DFT results

When the (010) surface of CdHg4Se4Te [Imm2] (6.7 Å film) is calculated with DFT (PBE), the ionization potential (IP) is 5.16 eV.
We ran DFT (r2SCAN) on a WC-type WN(11-20) slab (5.7 Å film) (remark: doubtful) and found that its work function is 4.63 eV. In experiments on WN (phase not stated), the work function is 5 eV (capacitor top electrode material).
When V_C[0] (site 2 of 2) in Ti3Hf2C2N3 [R3m] (40-atom cell) is calculated with DFT (PBEsol), the average nearest-neighbor outward relaxation at the defect site is 0.073 Å and the largest displacement of a host atom is 0.101 Å.
We ran SevenNet-0 (machine-learned potential) on Sc6Ga2BAl3N12 [P31m] and found that its bulk modulus K is 153 GPa.
When a Ga2CO(11-20) slab [P3m1] (6.6 Å film) is calculated with DFT (PBEsol), the average nearest-neighbor distance is 1.914 Å, the slab thickness between the outermost nuclei is 5.342 Å and the min. internuclear distance is 1.886 Å.
We ran AM05 on a neutral C interstitial in Sc6CdIn [P-6m2] (24-atom cell) (remark: doubtful) and found that its DOS within ~0.4 eV of E_F is 1.155 states/eV per atom.
We ran MACE-MPA-0 (machine-learned potential) on MoSn2 [P6222] and found that its volume is 19.6 Å3/atom.
We ran DFT (PBE) on an ultrathin sheet of Ge2NBr and found that its electron affinity χ is 4.26 eV.
When ordered PbSn2S1.5Se1.5 [Pm] is calculated with r²SCANh, the calculated largest spacing between adjacent energy levels near the Fermi level is 1.449 eV and the calculated gap between the highest occupied and lowest unoccupied levels is 1.449 eV.
We ran DFT (r2SCAN) on In_Ge in ordered ThSi0.5Ge0.5O4 [I-4m2] (1 in 4) and found that its substitution energy is 3.64 eV.
We ran DFT (LDA) on an ultrathin sheet of ScCl3 [R-3] (2 layers) and found that its m_e* is 1.72 m_0.
We ran PBE+D3(BJ) on InSbTe3 [C2/m] and found that its lattice constant a is 19.83 Å, its cell parameter along the b axis is 4.290 Å, its lattice parameter c is 7.309 Å, its density is 6.678 g/cm³, its average nearest-neighbor distance is 2.975 Å and its cell angle beta (conventional cell) is 97.88 °.
When an In2AlP3(11-20) slab [P3m1] (8.2 Å film) is calculated with DFT (PBE), the electron affinity χ is 3.96 eV.
When O_C in TiMoC [P3m1] (11.1% O) is calculated with DFT (PBEsol), the DOS within ~0.4 eV of E_F is 0.542 states/eV per atom.
We ran DFT (PBEsol) on Cd2Zn4Se3Te3 [P3m1] and found that its bulk modulus K is 52 GPa.
When an ordered PbS0.5Se0.5(11-20) slab [R-3m] (8.5 Å film) is calculated with revPBE, the electron affinity χ is 3.11 eV.
We ran DFT (PBEsol) on an Al4N3P(11-20) slab [P3m1] (6.5 Å film) and found that its specific surface energy is 1.08 J/m².
When LiRhAl2 [Fm-3m] is calculated with DFT (PBEsol), the ΔH_f is -0.71 eV atom⁻¹.
We ran MACE-MPA-0 (machine-learned potential) on Hf2SnGeO8 [Immm] and found that its shear modulus (VRH average) is 93.56 GPa, its polycrystalline Young's modulus (Hill) is 240.1 GPa, its maximum phonon frequency at Γ (simulation cell) is 751.1 cm-1, its E_mix (ref. HfGeO4 and HfSnO4, both Cmmm) is 7.023 meV/atom, its isotropic Poisson ratio (VRH) is 0.283 and its polycrystalline longitudinal sound velocity is 6.283 km/s.
We ran DFT (PBE) on an ordered NiGe0.5Si0.5(001) slab [P21/m] (17.3 Å film) and found that its electronic DOS g(E_F) is 0.339 states/eV per atom.
We ran DFT (PBE) on V_O[0] in Zr2N2O [P21/m] (40-atom cell, from the pure elements) (remark: doubtful) and found that its E_f is 4.10 eV.
When an Ag2CuSn(100) slab [Pmmn] (9.4 Å film) is calculated with DFT (PBE), the specific surface energy is 0.62 J/m².
When a FeCo3(110) slab [P4/mmm] (5.3 Å film) is calculated with DFT (PBE), the specific surface energy is 2.46 J/m².
We ran PBEsol+D3 on an α-quartz SiO2(0001) slab [P3221] (12.7 Å film) and found that its ionization potential (IP) is 8.45 eV. In the lab, SiO2 (amorphous) shows an ionisation energy of 9.4 eV.
We ran DFT (PBEsol) on ordered In0.4Al0.2Ga0.4As [P1] and found that its reciprocal of the direction-averaged inverse hole effective mass is 0.067 m_0 and its E_mix (ref. In2Ga3As5 and In2Al3As5, both C2) is 1.217 meV/atom.
When Ca2PbF6 [P-3m1] is calculated with RPBE (remark: doubtful), the m_e* is 0.79 m_0.
When V_Y[0] in YSeH [P-6m2] (24-atom cell, from the pure elements) is calculated with PET-OMat-S (machine-learned potential), the E_f is 8.18 eV.
We ran DFT (LDA) on Zn substituting for B (site 3 of 3) in AlBN2 [Cm] (16.7% Zn) (remark: doubtful) and found that its total magnetic moment per cell is 0.308 μB and its largest single-site spin moment (m_max) is 0.059 μB.
When Cs_Ba in ordered Ba0.5Ca0.5Al4 [Cmmm] (1 in 4) is calculated with DFT (PBE), the DOS within ~0.4 eV of E_F is 0.287 states/eV per atom.
When an ultrathin sheet of WS2 is calculated with DFT (PBE), the electron affinity χ is 3.89 eV.
We ran DFT (PBE) on a 2H-CuAlO2(11-20) slab [P63/mmc] (5.8 Å film) and found that its calculated direct band gap is 1.532 eV.
We ran PBE0@PBE on ordered Al1.5Ga0.5O3 [Cm] and found that its calculated band gap is 6.19 eV. Experimentally, Al1.5Ga0.5O3 (alloy, R-3c) has a band gap of 7.88 eV (film, XPS energy-loss onset).